- Ta4Cu3 (space group P6/mmm, hexagonal): SevenNet-l3i5 (machine-learned potential) cell volume per atom 15.4 Å^3/atom
- MgSn2 (space group R32): N12 cell volume per atom 24.2 Å^3/atom
- BaZn2Ge2 (space group I4/mmm): HISS+SOC cell volume per atom 21.5 Å^3/atom
- Mg2YSi2 (space group P4/mmm), -1.6% biaxial strain in the (001) plane: r2SCAN cell volume per atom 19.6 Å^3/atom
- MgZnTe2 (space group Pmn21, orthorhombic): r²SCAN+SOC cell volume per atom 31.1 Å^3/atom
- HgZn2S3 (space group Imm2, orthorhombic): LDA cell volume per atom 20.3 Å^3/atom
- Y2Ni4Ge2SbAs (space group Amm2, orthorhombic): PBEsol cell volume per atom 16.4 Å^3/atom
- PdSb2 (space group Pnnm, orthorhombic), uniaxial [010] strain of -1.2%: HSE06 cell volume per atom 23.4 Å^3/atom [experiment: unstrained PdSb2 (Pa-3): volume 22.45 Å³/atom (diffraction)]
- Ga3Al2P4Bi (space group R3m): r²SCAN+rVV10 cell volume per atom 22.2 Å^3/atom
- Rb2SBr6 (space group Fm-3m, cubic): PBEsol cell volume per atom 30.6 Å^3/atom
- Sn2Cd2SeTe3 (space group Pm): MS0 cell volume per atom 33.4 Å^3/atom
- Hg6S3SeTe2 (space group P3m1, trigonal): PET-OMAD-S (machine-learned potential) cell volume per atom 28.8 Å^3/atom